DFT results

LDA predicts that rock-salt GeSe (P = 2 GPa) has an average volume per atom of 20.4 Å³/atom. Measurements on GeSe (Pnma) at ambient pressure find a volume of 22.57 Å³/atom (diffraction).